According to LDA, TiAgPt2 (#187) has a mean atomic volume of 15.0 Å³ per atom.
At the GGA-PBEsol level, TiWRuNi (#216) (remark: without LO-TO splitting) shows an ω_max(Γ) of 220 cm-1.
At the GGA-PBEsol level, GaAs ((001)-plane biaxial strain: +1.5%) shows a G_H of 42.12 GPa, a Hill-averaged Young's modulus of 103.9 GPa, an E_strain of 3.060 meV atom⁻¹, a ν_H of 0.233 and a longitudinal sound velocity v_l (polycrystalline) of 4.819 km/s. Experimentally, unstrained GaAs (F-43m) has a shear modulus of 46.6 GPa, a Young's modulus of 116 GPa, a Poisson's ratio of 0.244 (isotropic average of measured elastic constants) and a longitudinal speed of sound of 5.24 km/s.
According to GGA-PBEsol, Mo3Al (#71) has a bulk resistivity at room temperature of 27.2 μΩ·cm. In experiments on Mo3Al (Pm-3n), the resistivity is 45.9 μΩ cm (293 K).
According to GGA-PBEsol, HfNbSi (#156) has a Debye temperature derived from elastic moduli of 273.5 K.
At the GGA-PBEsol level, W2NiB2 (#71) shows an electronic DOS in a window of about ±0.2 eV centered on the Fermi energy of 0.306 states/eV per atom, an intraband plasma frequency ω_p (isotropic average) of 3.476 eV and an orientation-averaged ρλ product of 16.92 10⁻¹⁶ Ω m².
At the GGA-PBEsol level, hexagonal La2O3 shows a lattice constant a of 3.905 angstrom, a unit-cell parameter c of 6.036 angstrom, a ρ_calc of 6.789 g cm⁻³ and a mean nearest-neighbor separation of 2.418 angstrom. As measured, it has a = 3.937, c = 6.132 Å (P-3m1 lanthanum oxide, powder XRD) and a density of 6.51 g/cm³ (theoretical full density).
According to GGA-PBEsol, Rh has a bulk modulus of 297 GPa. In experiments on it, the bulk modulus is 269 GPa.
At the GGA-PBEsol level, InAl2N3 (P3m1) (-1.5% biaxial strain in the (0001) plane) shows a lattice constant a of 3.179 angstrom, a unit-cell parameter c of 8.067 angstrom, a ρ_calc of 4.958 g cm⁻³, a mean nearest-neighbor separation of 1.915 angstrom, a minimum distance from N to its nearest neighbors of 1.856 angstrom and a first-shell N bond distance (max.) of 2.160 angstrom.
At the PBE0@PBE level, cubic Na2S shows a calculated min. direct gap of 4.204 eV.
At the GGA-PBE level, 6H-SiC (P63mc) (+3% uniaxial strain along [0001], other dimensions held) shows a calculated electronic band gap of 1.94 eV. Experimentally, unstrained SiC (6H, P63mc) has a band gap of 2.9 eV (300 K, indirect).
At the GGA-PBEsol level, NbVN2 (#187) shows a ρλ perpendicular to the c-axis of 19.96 10⁻¹⁶ Ω m² and a c-axis resistivity–mean free path product of 15.64 10⁻¹⁶ Ω m².
At the PBE+D3 level, cubic BAs (#216) ((001)-plane biaxial strain: +1.5%) shows a mean atomic volume of 14.0 Å³ per atom. In experiments on unstrained BAs (F-43m), the volume is 13.63 Å³/atom (diffraction).
At the GGA-PBEsol level, tetra-auricupride (AuCu) shows a mean atomic volume of 14.2 Å³ per atom. When it is measured, the volume is 14.39 Å³/atom (diffraction).
According to GGA-PBE, MAX-phase Ti2CGa has an electronic DOS in a window of about ±0.2 eV centered on the Fermi energy of 0.347 states/eV per atom.
At the GGA-PBEsol level, CaZn2As2 (#164) shows a ρ_calc of 5.246 g cm⁻³, a mean nearest-neighbor separation of 2.596 angstrom, a lattice constant a of 4.121 angstrom, a unit-cell parameter c of 6.901 angstrom and a mean bond length between the As site and its 4 nearest neighbours of 2.523 angstrom. As measured, it has a density of 5.06 g/cm³ (CaAl2Si2 type, X-ray density, X-ray diffraction) and a = 4.162, c = 7.01 Å (CaAl2Si2 type, X-ray diffraction).
At the GGA-PBEsol level, NaCl-type ScSe shows a lattice constant a of 5.393 angstrom, a ρ_calc of 5.249 g cm⁻³, a mean nearest-neighbor separation of 2.696 angstrom and an average distance d_avg from Se to the 6 nearest atoms of 2.696 angstrom. In experiments on it, a = 5.398 Å (NaCl type, 298 K).
According to PET-OMAD-S (machine-learned potential), ordered Sc0.5Ga0.5N (#8) has a Debye temperature derived from elastic moduli of 500.7 K.
At the HSE level, antifluorite Li2Te (uniaxially strained by +1.2% along [111]) shows a calculated electronic band gap of 3.58 eV.
According to GGA-PBEsol, KTiS2 (#164) (remark: doubtful) has a bulk resistivity at room temperature of 168.3 μΩ·cm.
At the LDA level, rock-salt ScSb (#225) shows an electronic DOS in a window of about ±0.2 eV centered on the Fermi energy of 0.183 states/eV per atom and a mean magnitude of the group velocity on the Fermi surface of 7.018 10⁵ m/s.
At the GGA-PBEsol level, ZnO ((0001)-plane biaxial strain: +2.4%) shows a softest optical mode frequency at q = 0 (negative if unstable) of 92.12 cm-1, an average lattice thermal conductivity at 300 K of 43.89 W m⁻¹ K⁻¹, a κ_lat ⊥ c at 300 K of 43.64 W m⁻¹ K⁻¹, a lattice contribution to the c-axis thermal conductivity at 300 K of 44.40 W m⁻¹ K⁻¹ and an orientation-averaged phonon thermal conductivity at 300 K for isotopically pure material of 47.75 W m⁻¹ K⁻¹. As measured, unstrained ZnO (P63mc) has a thermal conductivity of 55 W/(m K) (along c, 295 K, time-domain thermoreflectance). As measured, unstrained ZnO (wurtzite, P63mc) has a thermal conductivity of 0.54 W/(cm K) (approximate value) and a thermal conductivity of 60 W/(m K) (in the basal plane).
According to revTPSS, ScAlN2 (P3m1) has a calculated electronic band gap of 3.07 eV.
At the r²SCAN level, BV2 (#164) shows a softest optical mode frequency at q = 0 (negative if unstable) of 244.9 cm-1.